Simulation summary

Compound, Space group, Theory, V/N [Å^3/atom], lab value
SnPb5Ge6Si8, "Pm, no. 6", DFT (PBE), 27.3, -
zinc-blende ZnSe, -, DFT (r2SCAN), 22.7, volume = 22.76 Å³/atom (diffraction)
InGaSeS, "P3m1, no. 156", DFT-LDA, 24.4, -
Ni2P (dinickel phosphide), "P-62m, no. 189", DFT (PBE), 11.2, volume = 11.17 Å³/atom (diffraction)
B6N3As2P, "Cm, no. 8", DFT (PBEsol), 9.1, -
θ-aluminum(III) oxide, "C2/m, no. 12", rigid-ion Morse (force field), 8.9, volume = 9.37 Å³/atom (diffraction)
PbCdSnSe3, "Cm, no. 8", DFT (PBEsol), 25.7, -
ZnHgSeTe, "R3m, no. 160", DFT (PBEsol), 28.2, -
YScTa2O8, "P2, no. 3", DFT (PBEsol), 12.0, -
GaAlAsSb, "Pmm2, no. 25", DFT (PBE), 26.8, -
nantokite (copper monochloride), -, GFN1-xTB (tight binding), 20.9, volume = 19.90 Å³/atom (diffraction)
Ag3Pt, "Pm-3m, no. 221", rev-vdW-DF2, 17.0, -
InScGa2Al2N6, "Cm, no. 8", DFT (PBE), 12.5, -
BNbO4, I41/amd, DFT (PBE), 9.1, volume = 8.81 Å³/atom (diffraction)
RbC8, P6/mmm, DFT (PBE), 13.6, -
Pb8TeSSe6, "P2/m, no. 10", DFT (r2SCAN), 29.8, -
TiRuO4, "I41md, no. 109", DFT (PBEsol), 10.3, -
RuPtPd4Bi6, "R-3, no. 148", AM05, 22.2, -
CaCd3Ge, "P4/nmm, no. 129", DFT (PBEsol), 23.1, -
InGaN2, "P3m1, no. 156", DFT (PBE), 13.9, -
1T-titanium(IV) selenide, -, PBE+D3(BJ), 20.5, volume = 21.80 Å³/atom (diffraction)
MgZnO2, "R3m, no. 160", PBE+D3, 12.2, -
monoclinic indium(II) selenide, -, PET-OMat-S+D3(BJ) (machine-learned potential), 25.3, -
YAl2N3, "P-3m1, no. 164", SevenNet-l3i5 (machine-learned potential), 10.4, -
Y2CaSe4, "Fd-3m, no. 227", DFT (r2SCAN), 30.7, -
CuAu-type MgIn, -, MACE-MPA-0 (machine-learned potential), 23.5, volume = 23.03 Å³/atom (diffraction)
In3Ga2AlSb6, "Pm, no. 6", DFT-LDA, 30.8, -
AlB3P4, "P-43m, no. 215", DFT (PBEsol), 13.7, -
BN, P-6m2, vdW-DF-cx, 8.6, BN (F-43m): volume = 5.91 Å³/atom (diffraction)
As2Se3 (diarsenic triselenide), "C2/m, no. 12", PBE+D3(BJ), 22.9, volume = 23.13 Å³/atom (diffraction)
GeSb2Te4, R3m, rev-vdW-DF2, 31.2, -
Pd2AuSn2, "P3m1, no. 156", PET-OMat-S (machine-learned potential), 20.2, -